We ran DFT (PBE) on orthorhombic Gd-Ni compound Gd3Ni (Pnma) and found that its maximum local magnetic moment is 7.02 Bohr magnetons, its magnetisation μ_0M is 0.00 T, its abs((N_↑ − N_↓)/(N_↑ + N_↓)) at E_F is 0.0 % and its magnetic energy difference ΔE = E_other − E_FM (lowest-energy other order) is -11 meV per magnetic atom.
We ran r2SCAN+U on Na3Fe6O10 (P1) and found that its maximum local magnetic moment is 4.00 Bohr magnetons, its magnetisation μ_0M is 1.19 T and its magnetic energy difference ΔE = E_other − E_FM (lowest-energy other order) is -24 meV per magnetic atom.
When hexagonal chromium trichloride (CrCl3) (P6_3/mcm) is calculated with r2SCAN+rVV10, the maximum local magnetic moment is 2.63 Bohr magnetons, the magnetisation μ_0M is 0.00 T and the magnetic energy difference ΔE = E_other − E_FM (lowest-energy other order) is -73 meV per magnetic atom. Experimentally, CrCl3 (phase not stated) has a saturation magnetisation of 0.388 T. Experimentally, CrCl3 (vacancy-ordered CdCl2 type) has an ordered moment of 3 μB (for Cr).
We ran r2SCAN meta-GGA on Mn2ZnGe (P4/mmm) and found that its maximum local magnetic moment is 3.51 Bohr magnetons, its magnetisation μ_0M is 0.00 T, its abs((N_↑ − N_↓)/(N_↑ + N_↓)) at E_F is 0.0 % and its magnetic energy difference ΔE = E_other − E_FM (lowest-energy other order) is -91 meV per magnetic atom.
We ran r2SCAN+U+rVV10 on trigonal CsMnTiBr6 (cesium manganese titanium bromide) (P3m1) (remark: the magnetic order is undecided) and found that its maximum local magnetic moment is 4.52 Bohr magnetons, its magnetisation μ_0M is 0.00 T and its magnetic energy difference ΔE = E_other − E_FM (lowest-energy other order) is -52 meV per magnetic atom.
When hexagonal FeCoP (iron cobalt phosphide) (P-62m) is calculated with r2SCAN meta-GGA (remark: the magnetic order is undecided), the maximum local magnetic moment is 2.24 Bohr magnetons, the magnetisation μ_0M is 0.80 T, the abs((N_↑ − N_↓)/(N_↑ + N_↓)) at E_F is 54 % and the magnetic energy difference ΔE = E_other − E_FM (lowest-energy other order) is 4 meV per magnetic atom.
We ran r2SCAN meta-GGA on tetragonal Ta-Co compound Ta3Co2 (P4/mbm) and found that its maximum local magnetic moment is 0.78 Bohr magnetons, its magnetisation μ_0M is 0.00 T, its abs((N_↑ − N_↓)/(N_↑ + N_↓)) at E_F is 0.0 % and its magnetic energy difference ΔE = E_other − E_FM (lowest-energy other order) is -21 meV per magnetic atom.
When hexagonal MnCoAs (manganese cobalt arsenide) (P-62m) is calculated with r2SCAN meta-GGA, the maximum local magnetic moment is 3.67 Bohr magnetons, the magnetisation μ_0M is 1.27 T, the abs((N_↑ − N_↓)/(N_↑ + N_↓)) at E_F is 5 % and the magnetic energy difference ΔE = E_other − E_FM (lowest-energy other order) is 9.5 meV per magnetic atom.
When Ba3MnNb2O9 (P-3m1) is calculated with r2SCAN+U, the maximum local magnetic moment is 4.23 Bohr magnetons, the magnetisation μ_0M is 0.00 T and the magnetic energy difference ΔE = E_other − E_FM (lowest-energy other order) is -4.1 meV per magnetic atom. Experimentally, Ba3MnNb2O9 (P-3m1) has an ordered moment of 4.91 μB (for Mn, 1.5 K, neutron powder diffraction) and a saturation moment per atom of 0.3267 μB (polycrystal, in a saturating field, 1.5 K, dc magnetization up to 35 T).
When hexagonal NbFe6Au2Ge4 (niobium iron gold germanide) (P6/mmm) is calculated with r2SCAN meta-GGA, the maximum local magnetic moment is 2.75 Bohr magnetons, the magnetisation μ_0M is 0.00 T, the abs((N_↑ − N_↓)/(N_↑ + N_↓)) at E_F is 0.0 % and the magnetic energy difference ΔE = E_other − E_FM (lowest-energy other order) is -21 meV per magnetic atom.
We ran r2SCANh on monoclinic Ag2MnS2 (silver manganese sulfide) (Cc) and found that its maximum local magnetic moment is 4.25 Bohr magnetons, its magnetisation μ_0M is 0.00 T and its magnetic energy difference ΔE = E_other − E_FM (lowest-energy other order) is -60 meV per magnetic atom.
We ran r2SCAN+U on Cs5Co2O7 (Fmm2) and found that its maximum local magnetic moment is 2.84 Bohr magnetons, its magnetisation μ_0M is 0.00 T and its magnetic energy difference ΔE = E_other − E_FM (lowest-energy other order) is -255 meV per magnetic atom.
We ran r2SCAN+U on triclinic titanium(III) chloride (TiCl3) (P-1) and found that its maximum local magnetic moment is 0.79 Bohr magnetons, its magnetisation μ_0M is 0.00 T and its magnetic energy difference ΔE = E_other − E_FM (lowest-energy other order) is -33 meV per magnetic atom.
We ran r2SCAN+U on orthorhombic Cs3V2F9 (cesium vanadium fluoride) (Ama2) and found that its maximum local magnetic moment is 1.47 Bohr magnetons, its magnetisation μ_0M is 0.00 T and its magnetic energy difference ΔE = E_other − E_FM (lowest-energy other order) is -8 meV per magnetic atom.
We ran r2SCAN meta-GGA on Cu3Mn3Ta2O12 (Cm) (remark: the magnetic order is undecided) and found that its maximum local magnetic moment is 4.15 Bohr magnetons, its magnetisation μ_0M is 0.00 T and its abs((N_↑ − N_↓)/(N_↑ + N_↓)) at E_F is 100 %.
When orthorhombic europium(III) hydroxide (Eu(OH)3) (Pmn2_1) is calculated with r2SCAN+rVV10, the maximum local magnetic moment is 5.95 Bohr magnetons, the magnetisation μ_0M is 0.00 T and the magnetic energy difference ΔE = E_other − E_FM (lowest-energy other order) is -2 meV per magnetic atom.
When rhombohedral cobalt metastannate (CoSnO3) (R-3) is calculated with DFT (PBE), the maximum local magnetic moment is 2.47 Bohr magnetons, the magnetisation μ_0M is 0.00 T, the abs((N_↑ − N_↓)/(N_↑ + N_↓)) at E_F is 0.0 % and the magnetic energy difference ΔE = E_other − E_FM (lowest-energy other order) is -11 meV per magnetic atom.
When triclinic Cu5Ni2O7 (copper nickel oxide) (P1) is calculated with r2SCAN meta-GGA, the maximum local magnetic moment is 1.54 Bohr magnetons and the magnetisation μ_0M is 0.00 T.
When tetragonal Tl2Cu3FeSe4 (thallium copper iron selenide) (P4_2/mcm) is calculated with r2SCAN+rVV10, the maximum local magnetic moment is 3.40 Bohr magnetons, the magnetisation μ_0M is 0.00 T and the magnetic energy difference ΔE = E_other − E_FM (lowest-energy other order) is -66 meV per magnetic atom.
We ran r2SCAN meta-GGA on Li2MnNi4Ga3 (R-3m) and found that its maximum local magnetic moment is 3.66 Bohr magnetons, its magnetisation μ_0M is 0.48 T, its abs((N_↑ − N_↓)/(N_↑ + N_↓)) at E_F is 1 % and its magnetic energy difference ΔE = E_other − E_FM (lowest-energy other order) is 29.9 meV per magnetic atom.
We ran r2SCAN+U on LiNiFe2F7 (P-1) and found that its maximum local magnetic moment is 3.44 Bohr magnetons, its magnetisation μ_0M is 0.55 T and its magnetic energy difference ΔE = E_other − E_FM (lowest-energy other order) is -12 meV per magnetic atom.
We ran r2SCAN meta-GGA on U2TaC3 (P-3m1) and found that its maximum local magnetic moment is 0.97 Bohr magnetons, its magnetisation μ_0M is 0.00 T, its abs((N_↑ − N_↓)/(N_↑ + N_↓)) at E_F is 0.0 % and its magnetic energy difference ΔE = E_other − E_FM (lowest-energy other order) is -28 meV per magnetic atom.
When cubic MnCuP (manganese copper phosphide) (F-43m) is calculated with r2SCAN+rVV10, the maximum local magnetic moment is 3.65 Bohr magnetons, the magnetisation μ_0M is 0.00 T and the magnetic energy difference ΔE = E_other − E_FM (lowest-energy other order) is -373 meV per magnetic atom.
When Ta4VC5 (C2/m) is calculated with r2SCAN+rVV10, the maximum local magnetic moment is 0.92 Bohr magnetons, the magnetisation μ_0M is 0.00 T, the abs((N_↑ − N_↓)/(N_↑ + N_↓)) at E_F is 0.0 % and the magnetic energy difference ΔE = E_other − E_FM (lowest-energy other order) is -16 meV per magnetic atom.
We ran r2SCAN meta-GGA on tetragonal ZrTiSi (zirconium titanium silicide) (P4/nmm) and found that its maximum local magnetic moment is 0.63 Bohr magnetons, its magnetisation μ_0M is 0.16 T, its abs((N_↑ − N_↓)/(N_↑ + N_↓)) at E_F is 6 % and its magnetic energy difference ΔE = E_other − E_FM (lowest-energy other order) is -1 meV per magnetic atom.
When monoclinic Li2MnVO4 (lithium manganese vanadium oxide) (Pc) is calculated with r2SCAN+U, the maximum local magnetic moment is 4.12 Bohr magnetons, the magnetisation μ_0M is 0.00 T and the magnetic energy difference ΔE = E_other − E_FM (lowest-energy other order) is -10 meV per magnetic atom.
When rhombohedral Li2Fe2(SO4)2F3 (R3) is calculated with r2SCAN+U (remark: the magnetic order is undecided), the maximum local magnetic moment is 3.96 Bohr magnetons, the magnetisation μ_0M is 0.06 T and the magnetic energy difference ΔE = E_other − E_FM (lowest-energy other order) is -43 meV per magnetic atom.
When rhombohedral Co3IrS8 (cobalt iridium sulfide) (R-3) is calculated with r2SCAN meta-GGA, the maximum local magnetic moment is 1.33 Bohr magnetons, the magnetisation μ_0M is 0.27 T and the abs((N_↑ − N_↓)/(N_↑ + N_↓)) at E_F is 100 %.
We ran r2SCAN meta-GGA on monoclinic Ba2MnIF5 (C2/m) and found that its maximum local magnetic moment is 4.15 Bohr magnetons, its magnetisation μ_0M is 0.00 T and its magnetic energy difference ΔE = E_other − E_FM (lowest-energy other order) is -16 meV per magnetic atom.
When tetragonal Sc2CrIr5B2 (scandium chromium iridium boride) (P4/mbm) is calculated with DFT (PBE), the maximum local magnetic moment is 2.42 Bohr magnetons, the magnetisation μ_0M is 0.00 T, the abs((N_↑ − N_↓)/(N_↑ + N_↓)) at E_F is 0.0 % and the magnetic energy difference ΔE = E_other − E_FM (lowest-energy other order) is -7 meV per magnetic atom.
We ran r2SCAN+U on orthorhombic FeMoO4Br (Imm2) and found that its maximum local magnetic moment is 3.86 Bohr magnetons, its magnetisation μ_0M is 0.00 T and its magnetic energy difference ΔE = E_other − E_FM (lowest-energy other order) is -14 meV per magnetic atom.
When tetragonal AgMnSe2 (silver manganese selenide) (I-42d) is calculated with r2SCAN+rVV10, the maximum local magnetic moment is 3.94 Bohr magnetons, the magnetisation μ_0M is 0.47 T, the abs((N_↑ − N_↓)/(N_↑ + N_↓)) at E_F is 100 % and the magnetic energy difference ΔE = E_other − E_FM (lowest-energy other order) is 101 meV per magnetic atom.